DFT results

When LaAgSb2 (P4/nmm) at ambient pressure is measured, the bulk modulus is 74 GPa (powder, synchrotron XRD in a diamond anvil cell). According to PET-OMAD-S (machine-learned potential), LaAgSb2 in P4/nmm (at 2 GPa) has a B0 of 72 GPa.